First-principles data

When BaCuSi (P-6m2) is calculated with LDA, the DOS within ~0.2 eV of E$_F$ is 0.749 states/eV per atom and the Fermi-surface average of v$_F$ is 3.854 10⁵ m/s.
We ran r2SCAN+SOC on the (100) surface plane of tetragonal lanthanum tantalum germanide LaTaGe (#129) (slab thickness = 6.1 Å) (remark: doubtful: it includes the strain energy of another functional's geometry) and found that its E$_{surf}$ is 1.61 J/m².
We ran HSE12 on the (11$\bar{2}$0) surface plane of trigonal rubidium lithium tin fluoride RbLiSnF$_6$ (#149) (slab thickness = 8.1 Å) and found that its conduction band minimum below the vacuum level is 3.56 eV.
We ran PBEsol on neutral H$_{i}$ in orthorhombic strontium zinc silicide Sr$_4$Zn$_3$Si (#25) (32-site supercell) and found that its DOS within ~0.4 eV of E$_F$ is 0.727 states/eV per atom.
We ran vdW-DF on As$_{O}$ (next to 2 Cu) in orthorhombic barium copper oxide Ba$_2$CuO$_3$ (#71) (1 in every 15 substituted) (remark: doubtful: it includes the strain energy of another functional's geometry) and found that its energy of substitution is 5.47 eV.
When neutral Sb$_{In}$ (next to 1 As and 3 Sb) in triclinic Al$_4$AsIn$_2$Sb$_5$ (#1) (24 atoms per supercell, pure elements as reference) is calculated with HSE06 (remark: doubtful: it includes the strain energy of another functional's geometry), the E$_{form}$ is 1.64 eV.
We ran r2SCAN on O substituting for N in Ba3FeN3 (P63/m) (1 in 12) and found that its DOS within ~0.4 eV of E$_F$ is 0.285 states/eV per atom, its degree of spin polarisation around E$_F$ is 8.56 %, its total magnetization of the cell is 0.957 μ_B and its maximum spin magnetic moment on a single atom is 2.379 μ_B.
When orthorhombic aluminum selenide Al$_2$Se$_3$ (#36) is calculated with PET-OMat-S+D3(BJ) (machine-learned potential), the arithmetic mean of the Voigt and Reuss shear moduli is 20.96 GPa, the Hill-averaged Young's modulus is 52.85 GPa and the Hill-averaged Poisson ratio is 0.260.
When S$_{O}$ in cubic beryllium oxide BeO (#216) (1 in every 27 substituted) is calculated with HSE06, the theoretical width of the largest electronic gap close to E$_F$ is 6.966 eV and the theoretical HOMO-LUMO gap is 6.966 eV. Experiment gives undoped BeO (wurtzite, P63mc) a band gap of 10.6 eV.
We ran SG4 on monoclinic intermetallic Ba$_2$PtPd (#11) (remark: without LO-TO splitting) and found that its top zone-centre optical mode is 126 1/cm.
We ran SevenNet-l3i5 (machine-learned potential) on orthorhombic intermetallic Pt$_2$Cu (#63) and found that its enthalpy of formation is -0.07 eV/atom.
We ran r2SCAN on the (110) surface plane of orthorhombic intermetallic MgSc$_3$In (#63) (slab thickness = 9.1 Å) and found that its ⟨d$_{NN}$⟩ is 3.056 Å, its geometric slab thickness excluding atomic radii is 8.679 Å and its shortest interatomic contact is 2.979 Å.
We ran HSE06 on monoclinic BiLuO$_8$SbY (#5) and found that its mean Bi–neighbor distance (6 nearest neighbors) is 2.116 Å and its mean Sb–neighbor distance (6 nearest neighbors) is 2.033 Å.
When the (10$\bar{1}$0) surface plane of hexagonal intermetallic Y$_3$CuGa$_2$Al$_3$ (#189) (slab thickness = 6.0 Å) is calculated with HSEsol, the electron work function is 3.42 eV.
When neutral H$_{i}$ in orthorhombic ytterbium magnesium germanide YbMgGe (#62) (24-site supercell) is calculated with HSE06, the DOS within ~0.4 eV of E$_F$ is 0.315 states/eV per atom.
When neutral Ga$_{Sb}$ (site 2 of 3) in orthorhombic Ga$_3$In$_3$PSb$_5$ (#25) (24 atoms per supercell, pure elements as reference) is calculated with SevenNet-0 (machine-learned potential), the E$_{form}$ is 0.68 eV.
When tetragonal barium vanadium nickel arsenide BaVNiAs$_2$ (#119) is calculated with r2SCAN, the frequency of the lowest Γ-point optical mode (negative values denote imaginary frequencies) is 79.20 1/cm.
When Zr$_{Zn}$ (site 1 of 8) in trigonal zinc sulfide ZnS (#156) (1 in every 24 substituted) is calculated with DD-RSH-CAM, the theoretical width of the largest electronic gap close to E$_F$ is 2.611 eV, the theoretical HOMO-LUMO gap is 1.064 eV, the total magnetization of the cell is 2 μ_B and the maximum spin magnetic moment on a single atom is 1.068 μ_B. In experiments on undoped ZnS (cubic, F-43m), the band gap is 3.8 eV (single crystal).
We ran r2SCAN on Ag$_{Rh}$ (site 2 of 3) in tetragonal intermetallic W$_4$Rh$_5$Zn (#123) (10% Ag doping) and found that its lattice parameter a is 2.756 Å, its c lattice constant is 19.11 Å, its average of the 12 shortest interatomic distances from the doping site is 2.814 Å and its volumetric strain based on volume per atom is 1.096 %.
We ran MACE-MPA-0 (machine-learned potential) on the (001) surface plane of orthorhombic intermetallic Ta$_6$Mo$_5$Co (#71) (slab thickness = 6.7 Å) and found that its E$_{surf}$ is 2.83 J/m².
We ran r2SCAN on orthorhombic iridium sulfide Ir$_2$S$_3$ (#60) and found that its theoretical minimum direct band gap is 1.130 eV.
When the (110) surface of PuIn (P4/mmm) (8.8 Å film) is calculated with HSE06, the magnetization M is 2.88 μB/atom.
We ran r2SCAN on neutral V$_{Ag}$ (site 1 of 2) in hexagonal intermetallic Pt$_{13}$Ag$_3$ (#187) (48-atom cell, Pt-rich growth conditions) and found that its E$_{form}$ is 1.06 eV.
When neutral Au$_{Cu}$ (site 1 of 7) in orthorhombic intermetallic RhAuCu$_{14}$ (#38) (48 atoms per supercell, pure elements as reference) is calculated with r2SCAN+SOC (remark: doubtful: it includes the strain energy of another functional's geometry), the E$_{form}$ is -0.08 eV.